Crystal; Space group; Case; Functional; Remark; Result; expt.
MgInAlTe₄; I-4, No. 82; -; SCAN; -; harmonic mean of the directional hole effective masses 0.403 m₀; -
KNaIn2Si2; P4mm; -; LAK; -; computed bandgap energy 0.00 eV; -
6H-carborundum; P6₃mc, No. 186; -; PET-OMat-S (machine-learned potential); -; volume 10.5 Å³/atom; volume = 10.36 Å³/atom (6-layer polytype, diffraction)
CsKSb2STe2Se; P1; -; r²SCAN; -; volume 40.3 Å³/atom; -
Mo₂RhPt; Pmmm, No. 47; -; LDA; -; "density of states within about 0.2 eV of the Fermi energy 0.783 states/eV per atom; average Fermi velocity 4.238 10⁵ m/s"; -
Zr₂SSe₂Te; Pm, No. 6; ε_[001] = +0.8%, uniaxial; r2SCAN+D3(BJ); -; "a 6.384 Å; unit-cell parameter b 3.800 Å; cell length c 6.634 Å; ρ_calc 5.159 g/cc; average nearest-neighbor distance 2.661 Å; minimum first-shell coordination distance d_min of Se 2.672 Å"; -
K₂CaCdSb₂; P-4m2, No. 115; -; HSE06; without LO-TO splitting; highest phonon wavenumber at q = 0 (without LO–TO splitting) 207 cm^-1; -
MgLa₂YN; P4/mmm, No. 123; with the lattice vectors of MgLa₂InN; SevenNet-l3i5 (machine-learned potential); -; lowest optical-branch frequency at the BZ center (negative for an imaginary mode) -79.27 cm^-1; -
Li₂CdSiSe₄; I-4, No. 82; -2.4% strain along [100], no Poisson relaxation; GGA-PBEsol; -; "strain energy per atom 2.125 meV per atom; σ (uniaxial, tension positive) -1.204 GPa"; -
ScGaN₂; R3m, No. 160; -; HSE06; -; computed smallest direct gap 3.297 eV; -
GeBiSe₃; P-31m, No. 162; -; PET-OMat-S+D3(BJ) (machine-learned potential); -; volume 27.2 Å³/atom; -
RbNa₂H₃; Immm, No. 71; +1.5% strain along [001], no Poisson relaxation; r2SCAN0; -; computed bandgap energy 5.02 eV; -
Ag2ZnI4; I-4; -; HISS+SOC; -; bulk elastic modulus 13 GPa; -
MgV2O6; C2/m; -; mBJ; -; computed smallest direct gap 3.494 eV; -
CsRbGeCl₄; I4mm, No. 107; -; r²SCAN; -; E_f -1.70 eV per atom; -
CsVS₂; C2/c, No. 15; with the lattice vectors of CsVSe₂; GGA-PBEsol; -; magnetic moment per atom 0.11 μB per atom; -
Ga₇PBi₆; I-4m2, No. 119; -; HISS; -; density of states within about 0.4 eV of the Fermi energy 0.039 states/eV per atom; -
Mo3WIr2Cu2; C222; -; r2SCAN+SOC; -; "density of states within about 0.4 eV of the Fermi energy 0.884 states/eV per atom; W₂IrCu–Mo₂IrCu mixing energy (I4/mmm endmembers as reference) -2.062 meV per atom"; -
Sr2PbO4; I4/mmm; -; GGA-PBEsol; -; "lowest optical-branch frequency at the BZ center (negative for an imaginary mode) -71.30 cm^-1; mean high-frequency relative permittivity 4.679; isotropically averaged refractive index n(λ → ∞) 2.163"; -
Ag₅Al; P4/mmm, No. 123; at 3 GPa; AM05; -; volume 16.0 Å³/atom; -
Mo; Im-3m; +1.6% biaxial strain in the (110) plane, other dimensions held; r²SCAN; -; "electron-phonon coupling constant λ 0.441; average distance an electron travels between collisions at 300 K 12.23 nm"; unstrained Mo (bcc, Im-3m): electron–phonon coupling constant = 0.41 (by McMillan's formula, from McMillan equation with mu* = 0.13)
TaIrGa₅; P4/mmm, No. 123; -; r2SCAN+SOC; -; volume 16.3 Å³/atom; -
Al₄Te₃SeAt₄; P1, No. 1; at 0.5 GPa; r2SCAN+D3(BJ); without LO-TO splitting; highest phonon wavenumber at q = 0 (without LO–TO splitting) 394 cm^-1; -
Na₄AgCl₅; R-3m, No. 166; -; HSE06; -; computed bandgap energy 4.54 eV; -
Ta₄Nb₄Ni₃Pd; I4mm, No. 107; -; r²SCAN; -; E_f -0.16 eV per atom; -
In₂Ge₂S₇; Fd-3m, No. 227; -; MACE-MPA-0 (machine-learned potential); -; lowest optical-branch frequency at the BZ center (negative for an imaginary mode) -52.61 cm^-1; -
In₂Al₂P₃As; P-4m2, No. 115; ε_[110] = +3%, uniaxial; PET-MAD-S 1.6 (machine-learned potential); -; volume 23.8 Å³/atom; -
NaMgBN₂; I-4m2, No. 119; ε_[001] = -1.5%, uniaxial; GGA-PBEsol; -; volume 14.7 Å³/atom; -
C15 NbCr₂; Fd-3m, No. 227; (001) in-plane biaxial strain of +1.5%; r²SCAN; -; "density of states within about 0.2 eV of the Fermi energy 0.968 states/eV per atom; strain energy per atom 3.919 meV per atom; avg. in-plane stress (+ = tension) 2.959 GPa"; -
Y2CoPdC; P4/mmm; -; GGA-PBEsol; -; ρ(300 K) 13.3 micro-ohm cm; -
RbCN; Pmmn; on the lattice of KCN; M06-HF; -; computed smallest direct gap 13.13 eV; -
Ru₂GeSb; Pmc2₁, No. 26; -; PET-OMAD-S (machine-learned potential); -; bulk elastic modulus 159 GPa; -